Task: estimate the HSE06@PBE result for neutral V_O (next to 1 Hf and 1 Zr) in ordered Hf0.75Zr0.25O2 in P-42m (48-site supercell).
Answer: calculated largest spacing between adjacent energy levels near the Fermi level 3.505 eV and calculated occupied-unoccupied gap 2.181 eV

Q: What does HSEsol give for N substituting for O (next to 1 Cd, 3 Mg and 2 Zn) in Mg2CdZnO4 in C2/m (25% N) (remark: doubtful: the moment doesn't fit the electron count, so bands are partly filled on this k-mesh)?
A: The calculated largest spacing between adjacent energy levels near the Fermi level is 2.005 eV, the calculated occupied-unoccupied gap is 0.000 eV, the total magnetization of the cell is 0.600 μB and the max. atomic spin moment ms is 0.302 μB.

Task: estimate the LDA result for Ba substituting for La in LaYO3 in P-3m1 (1 in 6).
Answer: calculated largest spacing between adjacent energy levels near the Fermi level 3.664 eV and calculated occupied-unoccupied gap 0.000 eV

Q: What does PBEsol+D3(BJ) give for a neutral P vacancy (site 2 of 3) in Al4P3As in R3m (32-atom cell) (remark: doubtful: the moment doesn't fit the electron count, so bands are partly filled on this k-mesh)?
A: The calculated largest spacing between adjacent energy levels near the Fermi level is 0.216 eV and the calculated occupied-unoccupied gap is 0.000 eV.

Task: estimate the HSE06@PBE result for a neutral S interstitial in Mo2SBr2 in Cmcm (30-atom cell).
Answer: calculated largest spacing between adjacent energy levels near the Fermi level 1.834 eV and calculated occupied-unoccupied gap 1.834 eV
Experiment gives Mo2SBr2 (Cmcm) a band gap of 1.64 eV (single crystal, direct, freshly cleaved bulk crystal surface, p-type, scanning tunneling spectroscopy).

Q: What does r2SCAN give for ordered Ge1.5Si1.5N4 in Pm?
A: The calculated largest spacing between adjacent energy levels near the Fermi level is 3.868 eV and the calculated occupied-unoccupied gap is 3.868 eV.

Q: What does PBEsol+D3(BJ) give for beta-BiI in C2/m?
A: The calculated largest spacing between adjacent energy levels near the Fermi level is 0.678 eV and the calculated occupied-unoccupied gap is 0.678 eV.
As measured, BiI (C2/m) has a band gap of 0.14 eV (ARPES on cleaved).

Task: estimate the PBEsol result for willemite-II Si3N4.
Answer: calculated largest spacing between adjacent energy levels near the Fermi level 3.873 eV and calculated occupied-unoccupied gap 3.873 eV
In the lab, Si3N4 (amorphous) shows a band gap of 5.0 eV (approximate value).

Q: What does PBEsol give for O substituting for N (site 4 of 4) in Mg2GeSiN4 in Pc (1 in 16)?
A: The calculated largest spacing between adjacent energy levels near the Fermi level is 2.184 eV and the calculated occupied-unoccupied gap is 0.000 eV.

Task: estimate the HSE06 result for S in P3221.
Answer: calculated largest spacing between adjacent energy levels near the Fermi level 3.550 eV and calculated occupied-unoccupied gap 3.550 eV
Experimentally, S (orthorhombic, Fddd) has a band gap of 2.6 eV.

Task: estimate the HSE06@PBE result for neutral V_Se in TlSe-type TlInSe2 (32-site supercell).
Answer: calculated largest spacing between adjacent energy levels near the Fermi level 0.975 eV and calculated occupied-unoccupied gap 0.975 eV
Experiment gives undoped TlInSe2 (I4/mcm) a band gap of 1.1 eV.

Task: estimate the HSEsol result for MgZnSiO4 in Imma.
Answer: calculated largest spacing between adjacent energy levels near the Fermi level 4.646 eV and calculated occupied-unoccupied gap 4.646 eV

Q: What does PBE give for ordered Sc4.5Al4.5SN8 in Cm (pair arrangement: intermediate)?
A: The calculated largest spacing between adjacent energy levels near the Fermi level is 2.327 eV and the calculated occupied-unoccupied gap is 0.028 eV.

Q: What does HSE06 give for In5GaN6 (indium gallium nitride) in P31m?
A: The calculated largest spacing between adjacent energy levels near the Fermi level is 0.989 eV and the calculated occupied-unoccupied gap is 0.989 eV.

Task: estimate the PBEsol result for Zn_Al (site 2 of 3) in ordered AlP0.6Sb0.4 in I-4m2 (dopant: Zn, 10%).
Answer: calculated largest spacing between adjacent energy levels near the Fermi level 0.661 eV and calculated occupied-unoccupied gap 0.000 eV

Q: What does HSE06 give for ordered AlSb0.5As0.5 in P-4m2?
A: The calculated largest spacing between adjacent energy levels near the Fermi level is 1.341 eV and the calculated occupied-unoccupied gap is 1.341 eV.

Task: estimate the RPBE result for Bi_Mg in MgFe2SnO6 (magnesium iron tin oxide) in R3 (1 of 4 replaced).
Answer: calculated largest spacing between adjacent energy levels near the Fermi level 0.752 eV and calculated occupied-unoccupied gap 0.000 eV

Task: estimate the r²SCAN+rVV10 result for As_Te (site 4 of 4) in Sc4GeTe7 in P-3m1 (1 of 21 replaced).
Answer: calculated largest spacing between adjacent energy levels near the Fermi level 0.587 eV and calculated occupied-unoccupied gap 0.000 eV

Q: What does PBE give for N_O in alpha-Al2O3 in R-3c (1 of 24 replaced)?
A: The calculated largest spacing between adjacent energy levels near the Fermi level is 4.415 eV and the calculated occupied-unoccupied gap is 1.065 eV.
When undoped Al2O3 (α, R-3c) is measured, the band gap is 8.8 eV (300 K).

Q: What does HSE06@PBE give for Ga_Be in beta-quartz-type BeF2 (1 of 9 replaced)?
A: The calculated largest spacing between adjacent energy levels near the Fermi level is 5.259 eV, the calculated occupied-unoccupied gap is 1.933 eV, the total magnetization of the cell is 1 μB and the max. atomic spin moment ms is 0.361 μB.

Task: estimate the LDA+U result for a neutral O vacancy (next to 1 Mg and 3 Zn) in MgZnO2 in R3m (under +3% of biaxial strain in the (0001) plane ({111} on the underlying cubic axes), 28-atom cell).
Answer: calculated largest spacing between adjacent energy levels near the Fermi level 1.668 eV and calculated occupied-unoccupied gap 1.668 eV
In the lab, Mg0.5Zn0.5O (alloy) shows a band gap of 4.5 eV (film, metastable solid solution).

Q: What does r2SCAN give for Mg_Sc (site 1 of 2) in YScAl2N4 (yttrium scandium aluminum nitride) in C2 (1 of 4 replaced)?
A: The calculated largest spacing between adjacent energy levels near the Fermi level is 1.680 eV and the calculated occupied-unoccupied gap is 0.000 eV.

Task: estimate the PBE result for neutral Cu_i in ordered Hf0.5Zr0.5O2 in P-4m2 (24-site supercell).
Answer: calculated largest spacing between adjacent energy levels near the Fermi level 3.065 eV and calculated occupied-unoccupied gap 0.000 eV

Q: What does HSE06@PBE give for wurtzite CdSe in P63mc?
A: The calculated largest spacing between adjacent energy levels near the Fermi level is 1.532 eV and the calculated occupied-unoccupied gap is 1.532 eV.
Measurements on it find a band gap of 1.74 eV (300 K).